crystal; symmetry; case; theory; remark; result; experimental value
In36GaBi35O; Cm; -; r²SCAN; -; "mass density 8.37 g cm⁻³; decomposition energy ΔE_d (compound minus competing phases) 80 meV/atom; cohesive energy E_c 2.41 eV/atom; N(E_F) 0.25 per eV per atom"; -
iron titanium tin oxide (FeTi4Sn3O16); Cmmm; -; r2SCAN+U; -; "mass density 5.38 g cm⁻³; decomposition energy ΔE_d (compound minus competing phases) 55 meV/atom"; -
cubic tin(II) tungstate; -; -; r2SCAN+U+rVV10; -; bulk modulus 27 GPa; bulk modulus 22.9 GPa (powder, synchrotron XRD in a diamond-anvil cell)
scandium hafnium nitride (Sc3HfN); P-3m1; -; r²SCAN; -; bulk modulus 92 GPa; -
Pt2In3 intermetallic; P-3m1; -; r²SCAN; -; "mass density 12.13 g cm⁻³; decomposition energy ΔE_d (compound minus competing phases) 14 meV/atom; cohesive energy E_c 4.31 eV/atom; N(E_F) 0.21 per eV per atom"; -
ScTiFe4 intermetallic; F-43m; -; r²SCAN; -; "maximum local moment m_max 2.55 μ_B; magnetization 0.95 T; unsigned degree of spin polarisation at E_F 24 %"; -
Ge3 Ni1 O24 Sr4 Te4; P312; element: O, face: (0 0 1); r²SCAN; -; surface oxygen vacancy formation energy 1.95 eV; -
YScO3; Ibca; -; r²SCAN; -; "position of the hole polaron level relative to the valence band edge 1.74 eV; STH binding energy 0.61 eV"; -
potassium molybdenum selenide (KMo14Se4); P4/mmm; -; r²SCAN; -; bulk modulus 92 GPa; -
Sm3Hf(HO2)(SeO4)4(OH)4·3H2O; P1; -; r2SCAN+rVV10; -; "mass density 4.61 g cm⁻³; decomposition energy ΔE_d (compound minus competing phases) 44 meV/atom"; -
(0 0 1)-oriented La6 O6 Se3 Te2 Zn2 surface; I-4m2; -; r²SCAN; -; surface energy per unit area 0.73 J/m^2; -
cesium bismuth oxide (Cs4Bi2O5); Cmcm; (1 0 1) face; r2SCAN+rVV10; perhaps lowered by a distortion; surface energy per unit area 0.29 J/m^2; -
RuPt intermetallic; R-3m; (0001) face, sites: 2; RPA, on RPBE's structures; -; "hydrogen adsorption energy in the random phase approximation -0.17 eV; CO adsorption energy (RPA) -0.83 eV; ΔE_H* − ΔE_CO* at the RPA level 0.66 eV"; -
Ag2 Ge1 Hg1 Se3 Te1; Cm; neutral Ag vacancy defect; r2SCAN+rVV10; -; total magnetic moment difference (cell with one vacancy minus perfect cell) 0.00 μ_B; -
lanthanum palladium silicide (La2Pd6Si); R-3m; -; r²SCAN; -; total magnetic moment per atom 0.00 μ_B/atom; -
Al1 Br7 Te1; Pc; -; the Bethe-Salpeter equation (on r2SCAN's bands); -; "lowest singlet exciton binding energy from the Bethe–Salpeter equation 1.070 eV; energy of the first bright exciton relative to the lowest singlet exciton 185 meV; energy of the first non-dark singlet exciton relative to the lowest singlet 1 meV; total oscillator strength per unit volume of the lowest-energy bright exciton 0.43 per nm³; lowest bright exciton oscillator strength for optimally polarised light 1.3 per nm³; energy of the lowest singlet exciton relative to the lowest triplet 520.8 meV"; -